First-principles data

At the r2SCAN meta-GGA level, Hg4PbS4Se [R3m] shows a formation energy per atom of -0.26 eV/atom. According to HSE06 hybrid DFT, Ag2AlSe6Sr2Y [Cm] has a calculated minimum direct energy gap of 1.487 eV. According to r2SCAN meta-GGA, Al3Mo4Pt [Cmm2] has a formation energy per atom of -0.25 eV/atom. According to GGA-PBEsol, moganite (silicon dioxide) [C2/c] has a wavenumber of the lowest-lying optical phonon at the Brillouin zone centre (negative if imaginary) of 57.24 cm^-1, a one-third of the trace of the high-frequency dielectric tensor of 2.464 and a directionally averaged long-wavelength refractive index of 1.570. Experiment gives SiO2 (quartz) a refractive index of 1.544 (at 589 nm, uniaxial crystal). Experiment gives SiO2 (α-quartz, P3121) an electronic permittivity of 2.4. According to HSE06 hybrid DFT, Ba2Rh2Si [R-3m] has a calculated energy gap of 0.00 eV. At the AM05 level, Ni2CuIn4 [I4/mmm] (remark: doubtful) shows a density of states N(E) averaged over approximately E_F ± 0.2 eV of 0.381 states/eV per atom. At the r2SCAN+rVV10 level, barium plumbate [R-3] shows a volume of 17.2 Å^3/atom. As measured, BaPbO3 (C2/m) has a volume of 15.47 Å³/atom (diffraction). According to r2SCAN meta-GGA, AlB2-type BaGa2 [P6/mmm] has a density of states N(E) averaged over approximately E_F ± 0.2 eV of 0.559 states/eV per atom and an average electron speed at the Fermi level of 3.373 10⁵ m/s. According to GGA-PBEsol, CuGeS4Tl [I-4] has a calculated minimum direct energy gap of 0.538 eV. At the HISS level, hcp titanium (+2.4% biaxial strain in the (10-10) plane) shows a wavenumber of the lowest-lying optical phonon at the Brillouin zone centre (negative if imaginary) of -79.99 cm^-1. At the HSE06 hybrid DFT level, chromium monophosphide [Cmcm] shows a formation energy per atom of 0.21 eV/atom. In the lab, CrP (Pnma) shows a formation enthalpy of -106.7 kJ/mol (298 K). According to GGA-PBEsol, AgZnZr2 [P4/mmm] has a wavenumber of the lowest-lying optical phonon at the Brillouin zone centre (negative if imaginary) of 104.5 cm^-1. According to HSE06 hybrid DFT, CuNbSn [P6_3/mmc] (remark: without LO-TO splitting) has a highest-frequency Γ mode without LO–TO splitting of 211 cm^-1. At the GLLB-SC level, ScBiSbInO6 [R3] (at 2 GPa) shows a calculated energy gap of 5.03 eV. At the GGA-PBEsol level, 2H-zinc(II) selenide shows a calculated minimum direct energy gap of 1.275 eV. As measured, it has a band gap of 2.8 eV (wurtzite, 0 K, direct). At the PET-MAD-S 1.6+D3(BJ) (machine-learned potential) level, AlF6Li2Na [R-3] shows a volume of 10.2 Å^3/atom. At the rVV10 level, Ag2N2C2SO [Pm] shows a calculated density of 3.767 g cm⁻³, an average nearest-neighbor distance of 1.485 Å, a lattice parameter a of 3.624 Å, a lattice constant b of 6.675 Å, a lattice parameter c of 5.755 Å and an interaxial angle β in the conventional cell of 90.84 °. At the r2SCAN meta-GGA level, Al3As2P [P3m1] (at 1.5 GPa) shows a volume of 21.7 Å^3/atom. According to PET-MAD-S 1.6 (machine-learned potential), AlPt2Y [R-3m] has a bulk modulus K of 116 GPa. At the GGA-PBEsol level, ordered Ta0.5Nb0.5V2 [F-43m] (on the lattice of ZrNbV4) shows a wavenumber of the lowest-lying optical phonon at the Brillouin zone centre (negative if imaginary) of 150.4 cm^-1. At the DFT-LDA level, ordered In0.75Al0.25P [I-42m] shows a calculated energy gap of 0.99 eV. In the lab, In0.75Al0.25P (alloy, P63mc) shows a band gap of 2.05 eV (nanostructure, 300 K, cathodoluminescence). At the HSE06@PBE level, Cl3Cs2I3Te [Fmm2] shows a calculated energy gap of 2.28 eV. At the HSE06 hybrid DFT level, PbSeSnTe [Pmc2_1] shows a calculated energy gap of 0.67 eV. According to r2SCAN meta-GGA, AlGa3O8Ti [Cm] has a lattice parameter a of 12.08 Å, a lattice constant b of 2.996 Å, a lattice parameter c of 9.440 Å, a calculated density of 4.847 g cm⁻³, an average nearest-neighbor distance of 1.862 Å and an interaxial angle β in the conventional cell of 124.2 °. At the SevenNet-l3i5 (machine-learned potential) level, CaF6Mn [R-3] (+1.5% biaxial strain in the (0001) plane) shows an E_strain of 0.027 meV/atom and a mean in-plane stress (negative in compression) of 0.024 GPa. According to r2SCAN meta-GGA, Zn4SeTe3 [P-4m2] has a wavenumber of the lowest-lying optical phonon at the Brillouin zone centre (negative if imaginary) of 50.11 cm^-1, a mean phonon thermal conductivity κ_ph at a temperature of 300 K of 11.89 W/mK, a lattice thermal conductivity perpendicular to the c axis at 300 K of 12.41 W/mK, a κ_L along the c axis at 300 K of 10.87 W/mK and an average κ_L at 300 K (isotopically pure) of 12.33 W/mK. At the DFT-LDA level, Au2ClCs3 [Immm] shows a volume of 40.1 Å^3/atom. According to GGA-PBEsol, Ca4As2BrI [R-3m] has a bulk modulus K of 34 GPa. At the HSE06 hybrid DFT level, AlBiFeLaO6 [R3] (remark: not the ground state) shows a calculated energy gap of 3.09 eV. According to PET-OMAD-S (machine-learned potential), zinc-blende CdTe [F-43m] (remark: without LO-TO splitting) has a highest-frequency Γ mode without LO–TO splitting of 143 cm^-1. In experiments on it, the highest zone-centre phonon is 141 cm⁻¹ (Raman scattering). At the MACE-MPA-0 (machine-learned potential) level, Ge2Pb3Sn5 [Imm2] shows a polycrystalline shear modulus in the Voigt-Reuss-Hill approximation of 5.43 GPa, an E_VRH of 15.45 GPa, a Poisson's ratio ν_H in the Hill approximation of 0.423, a longitudinal sound velocity v_l (polycrystalline) of 2.508 km/s, an aggregate shear-wave velocity V_S of 0.918 km/s and a θ_D from elastic constants of 94.81 K. According to GGA-PBEsol, Rh5Ti [Cmmm] (at 15 GPa) has a wavenumber of the lowest-lying optical phonon at the Brillouin zone centre (negative if imaginary) of 160.8 cm^-1.